DFT-PBE gives Fe2Hf in #227 a V/N of 14.2 Å³ per atom.
r2SCAN+rVV10 predicts that W2TaSi6 in #21 (remark: doubtful: it includes the strain energy of another functional's geometry) has a ΔHf of -0.32 eV per atom.
MACE-MPA-0 (machine-learned potential) predicts that Mg2Pb3S4Se in #160 (remark: without LO-TO splitting) has a highest Γ-point phonon frequency of 288 cm⁻¹.
In the lab, LaBr3 (P63/m) shows a volume of 30.98 Å³/atom (diffraction). revPBE+D3 gives hexagonal lanthanum bromide a V/N of 31.1 Å³ per atom.
DFT-PBE predicts that MnCdO2 in #166 (+2.4% biaxial strain in (0001), no Poisson relaxation) has an average electron speed at the Fermi level of 2.366 10⁵ m/s, a maximum local spin moment of 4.323 μB, a strain-induced change in total energy of 12.91 meV atom⁻¹ and a mean in-plane stress (negative in compression) of 6.843 GPa.
vdW-DF gives VHf2S3Te3 in #8 (remark: doubtful) a density of electronic states g(E) within roughly 0.2 eV on either side of the Fermi level of 0.794 states/eV per atom.
PET-OMAD-S (machine-learned potential) predicts that BiLiPd2 in #225 has a bulk modulus of 98 GPa.
DFT-PBEsol predicts that a 2D sheet of ordered W0.5Mo0.5S2 (uniaxial strain of +1.5% in the sheet plane, transverse to the shortest primitive vector) has an in-plane lateral strain of -0.309 %.
PET-MAD-S 1.6 (machine-learned potential) predicts that Nb5ZrN6 in #155 (+1.5% (10-10) biaxial strain) has a V/N of 11.2 Å³ per atom.
PBE+D3(BJ) predicts that InGaSSe in P3m1 (+4.5% biaxial strain in the (0001) plane) has a theoretical E_gap of 0.20 eV.
In the lab, MnSe (Fm-3m) shows a density of 5.55 g/cm³ (288 K). In the lab, MnSe (β, zinc blende, F-43m) shows a = 5.88 Å. DFT (LDA) predicts that manganese selenide in #216 (nonmagnetic calculation) has an a-axis lattice constant of 5.174 Å, a mass density of 6.421 g cm⁻³ and an average nearest-neighbor distance of 2.241 Å.
DFT-PBEsol predicts that SnNiRhMn in #216 (under an applied pressure of 20 GPa) has an a-axis lattice constant of 5.925 Å, a mass density of 10.71 g cm⁻³, an average nearest-neighbor distance of 2.565 Å, a min. Sn–1NN distance of 2.565 Å, a largest Sn–ligand distance in the first coordination shell of 2.565 Å and a volumetric change of -8.641 %.
MACE-MPA-0 (machine-learned potential) predicts that Mo2Ta in #69 (+1.5% (001) biaxial strain) has a strain-induced change in total energy of 9.259 meV atom⁻¹ and a mean in-plane stress (negative in compression) of 5.765 GPa.
DFT (r2SCAN) gives CrTiC2 in #166 a density of electronic states g(E) within roughly 0.2 eV on either side of the Fermi level of 0.431 states/eV per atom and an average electron speed at the Fermi level of 3.165 10⁵ m/s.
PET-OMat-S (machine-learned potential) gives NbZrF6 in #225 (-1.5% (001) biaxial strain) a V/N of 18.7 Å³ per atom.
HSE06@PBE predicts that Sn5O6 in #14 has a theoretical smallest direct gap of 2.526 eV.
CHGNet 0.3.0 (machine-learned potential) predicts that WNiSi in Amm2 (+4.5% shear strain between [010] and [100]) has a strain-induced change in total energy of 2.326 meV atom⁻¹ and a shear component of the stress tensor of 1.496 GPa.
DFT (r2SCAN) predicts that ordered Sn0.5Si0.5O2 in #65 has a mass density of 5.903 g cm⁻³, an average nearest-neighbor distance of 1.834 Å, an a-axis lattice constant of 6.254 Å, a lattice parameter b of 6.427 Å, a lattice constant c of 2.950 Å and an avg. NN distance at the Si site (6 neighbors) of 1.827 Å.
DFT-PBE predicts that Zr3CN2 in #71 (+2% [001] uniaxial strain) has a density of electronic states g(E) within roughly 0.2 eV on either side of the Fermi level of 0.285 states/eV per atom, a strain-induced change in total energy of 5.975 meV atom⁻¹ and a σ (uniaxial, tension positive) of 7.322 GPa.
Measurements on LiI (Fm-3m) find a volume of 27.00 Å³/atom (diffraction). DFT-PBEsol gives LiI in P63mc a V/N of 31.8 Å³ per atom.
DFT-PBEsol predicts that TiSi3O8 in R3m (-4.5% uniaxial strain along [1-100], other dimensions held) (remark: doubtful) has a directionally averaged hole effective mass (harmonic mean) of 1.855 mₑ.
DFT-PBE predicts that copper gallium oxide in #156 (under an applied pressure of 4 GPa) has a density of electronic states g(E) within roughly 0.2 eV on either side of the Fermi level of 0.414 states/eV per atom, an average electron speed at the Fermi level of 1.242 10⁵ m/s, a spin polarisation in the vicinity of the Fermi level of -23.09 % and a maximum local spin moment of 0.104 μB.
MACE-MPA-0 (machine-learned potential) predicts that NbHfSr2O6 in #123 has a C44 of 63.30 GPa, a Poisson's ratio (Hill) of 0.282, a polycrystalline P-wave velocity of 6.490 km/s, a polycrystalline transverse sound velocity of 3.577 km/s and a θD^el of 493.3 K.
DFT-PBEsol gives AlB2N2P in #156 a minimum optical phonon frequency ω_min at the Γ point (imaginary modes negative) of 197.2 cm⁻¹.
DFT (LDA) predicts that magnesium silicon nitride in #187 has a density of electronic states g(E) within roughly 0.2 eV on either side of the Fermi level of 0.542 states/eV per atom and an average electron speed at the Fermi level of 2.288 10⁵ m/s.
DFT-PBEsol gives α-aluminum fluoride in #167 (in the GaF3 lattice) (remark: doubtful: two programs disagree under PBEsol) a directionally averaged hole effective mass (harmonic mean) of 3.367 mₑ.
In experiments on MgH2 (rutile, P42/mnm), the formation enthalpy is -75.3 kJ/mol. DFT (LDA) predicts that β-magnesium hydride in #205 (remark: doubtful: it includes the strain energy of another functional's geometry) has a ΔHf of -0.29 eV per atom.
DFT-PBE predicts that calcium bromide chloride in #10 (+2.4% biaxial strain in (001), no Poisson relaxation) has a directionally averaged hole effective mass (harmonic mean) of 2.221 mₑ.
DFT-PBE gives ZrHfGeSiO8 in #82 (+1.6% (001) biaxial strain) a theoretical E_gap of 3.89 eV.
Tersoff (force field) gives 3C-silicon carbide (+0.5% (111) biaxial strain) a strain-induced change in total energy of 0.948 meV atom⁻¹ and a mean in-plane stress (negative in compression) of 2.985 GPa.
MS2 predicts that boron nitride in #216 has an average electron effective mass of 0.37 mₑ.
DFT (LDA) predicts that NiHf2 in Fm-3m has a mass density of 12.40 g cm⁻³, an average nearest-neighbor distance of 2.625 Å, an a-axis lattice constant of 6.061 Å and an avg. NN distance at the Hf site (4 neighbors) of 2.625 Å.